Simulation summary

Q: What does r2SCAN+U give for Fe₇Tc(PO₄)₈ (space group Pm)?
A: The ΔE_f is -2.17 eV per atom.

Q: What does r2SCAN+rVV10 give for Bi2In2Se5 (space group P-3m1)?
A: The volume is 29.4 Å³ per atom.

Task: estimate the r2SCAN result for a (01-12)-oriented surface of zirconium nitride (Zr₃N₂) (space group R-3c).
Answer: work function 2.94 eV

Task: estimate the r2SCAN+rVV10 result for a (110)-oriented PbGeSe₂ surface (space group Pmc2₁).
Answer: γ_surf 0.42 J/m2

Q: What does r2SCAN give for strontium calcium oxide (SrCa₅O₆) (space group C2/m)?
A: The volume is 14.3 Å³ per atom.

Task: estimate the r2SCAN+rVV10 result for a (111)-oriented intermetallic TiPt₂Cu surface (space group P4/mmm).
Answer: γ_surf 1.82 J/m2

Task: estimate the r2SCAN result for intermetallic Nb₅Al (space group Cmmm).
Answer: modulus of elasticity in shear 51 GPa and modulus of elasticity 139 GPa

Q: What does r2SCAN give for intermetallic LaAgAl₂ (space group Cmcm)?
A: The ΔE_f is -0.42 eV per atom.

Task: estimate the TASK result for spinel magnesium gallate (space group Fd-3m).
Answer: calculated band-gap energy 5.41 eV

Q: What does r2SCAN give for the (310) surface of Th2Al (space group I4/mcm)?
A: The γ_surf is 1.36 J/m2.

Q: What does r2SCAN+rVV10 give for a neutral selenium-site vacancy in Cd₅TeSe₄ (space group P3m1)?
A: The vacancy-induced change in total magnetic moment is 0.00 Bohr magnetons.

Task: estimate the rev-vdW-DF2 result for InSb7(PO4)8 (space group P1) (no spin).
Answer: ΔE_f -1.96 eV per atom

Q: What does r2SCAN give for a (001)-oriented surface of potassium yttrium copper oxide (KYCu₂O₄) (space group P4/mmm) (remark: may be polar)?
A: The γ_surf is 0.97 J/m2.

Q: What does HSE06 give for orthorhombic cesium strontium chloride (space group Pnma) (wavelength: 589)?
A: The index of refraction at λ = 589 nm (HSE06) is 1.62 and the birefringence at 589 nm from the HSE06 band structure is 0.002.

Q: What does r2SCAN+U give for potassium vanadium oxide (KV₄O₉) (space group Pc) (remark: the magnetic order is undecided)?
A: The maximum atomic magnetic moment μ_max is 0.68 Bohr magnetons, the magnetic polarization J is 0.06 T and the magnetic energy difference ΔE = E_other − E_FM (lowest-energy other order) is -5 meV per magnetic atom.

Task: estimate the r2SCAN, against HSE06's band edges result for magnesium at an interstitial site in alumotantite (aluminium tantalate).
Answer: deepest defect energy level (above the VBM or below the CBM, whichever is closer) 0.76 eV

Q: What does r2SCAN give for manganese cobalt boride (Mn₂Co₂₁B₆) (space group Fm-3m)?
A: The lowest E_f (antisite pair) is -0.33 eV.

Q: What does HSE06 give for zirconium platinum carbide (Zr₃PtC) (space group Cmcm)?
A: The total magnetic moment per atom is 0.00 μB per atom.

Task: estimate the r2SCAN result for α-gallium(III) oxide (no spin).
Answer: ΔE_f -2.07 eV per atom
In the lab, Ga2O3 (C2/m) shows a formation enthalpy of -1089 kJ/mol (298.15 K).

Task: estimate the r2SCAN+D4 result for bismuth telluride (Bi₁₀Te₃) (space group R-3m).
Answer: volume 35.7 Å³ per atom

Task: estimate the HSE06 result for orthorhombic terbium chromite.
Answer: density 7.86 g/cm³ and energy relative to competing phases -64 meV atom⁻¹

Q: What does r2SCANh give for scandium indium tungsten nitride (Sc₁₅InW₁₆N₄₈) (space group R3)?
A: The calculated SOC-corrected band gap is 2.36 eV, the density is 7.93 g/cm³ and the energy relative to competing phases is 66 meV atom⁻¹.

Task: estimate the r2SCAN result for intermetallic Mg₈Ag₄Cd (space group I4/mmm).
Answer: modulus of elasticity in shear 30 GPa and modulus of elasticity 76 GPa

Task: estimate the r2SCAN result for zinc beryllium selenide (ZnBe₂₆Se₂₇) (space group F-43m).
Answer: ΔE_f -0.93 eV per atom

Q: What does r2SCAN+rVV10 give for BiSnSe₂I (space group Pnma)?
A: The ΔE_f is -0.46 eV per atom.

Q: What does r2SCAN give for a (211)-oriented intermetallic YMg₁₆Al₁₂ surface (space group I-43m)?
A: The γ_surf is 0.84 J/m2.

Task: estimate the r2SCAN result for calcium iron nitride (Ca₂FeN₂) (space group C2/m).
Answer: density 3.50 g/cm³, energy relative to competing phases -28 meV atom⁻¹ and cohesive energy 4.59 eV per atom

Task: estimate the r2SCAN result for Bi₃₁MnO₃₂Se₁₆ (space group P4mm).
Answer: density 9.28 g/cm³, energy relative to competing phases 11 meV atom⁻¹ and cohesive energy 3.63 eV per atom

Q: What does r2SCAN give for lanthanum niobium nitride (LaNbN₂) (space group P6₃/mmc)?
A: The density is 8.01 g/cm³, the energy relative to competing phases is 114 meV atom⁻¹, the cohesive energy is 6.33 eV per atom and the density of states at the Fermi energy is 0.11 per eV per atom.

Task: estimate the HSE06 result for silver niobium oxide (Ag₂Nb₄O₁₁) (space group Cc).
Answer: calculated band-gap energy 3.63 eV
In the lab, Ag2Nb4O11 (R3c) shows a band gap of 3.1 eV.

Task: estimate the BEEF-vdW, on RPBE's structures result for a (100)-oriented surface of scandium rhodium antimonide (ScRhSb) (space group F-43m).
Answer: O adsorption energy (BEEF-vdW) -1.15 eV

Q: What does r2SCAN give for holmium iron antimonide (Ho₆FeSb₂) (space group P-62m)?
A: The ΔE_f is -0.64 eV per atom.